Computed values

[r2SCAN+rVV10] zinc blende Al0.67Sc0.33N with Lu on 2.08% of the cation sites, stress-free, one quasi-random Al31Sc16LuN48 cell (remark: not checked against measurements): lattice parameter a = 4.546 Å
[DFT-r2SCAN] Mg3Au in P63cm: lattice parameter a = 8.058 Å, unit cell dimension c = 8.482 Å; vs expt.: a = 8.072, c = 8.488 Å
[r2SCAN+rVV10] rock-salt Al0.83Sc0.17N doped with 4.17 at.% La (cation basis), fully relaxed, single Al38Sc8La2N48 SQS (remark: not checked against measurements): lattice parameter a = 4.211 Å
[r2SCAN+rVV10] GaN with dual cation substitution by Zn (8.33%) and Ta (4.17%) in the layered-hexagonal (h-BN-type) phase, layers held planar, fully relaxed, single Ga42Zn4Ta2N48 SQS (remark: not checked against measurements): lattice parameter a = 3.316 Å, c-axis length = 4.724 Å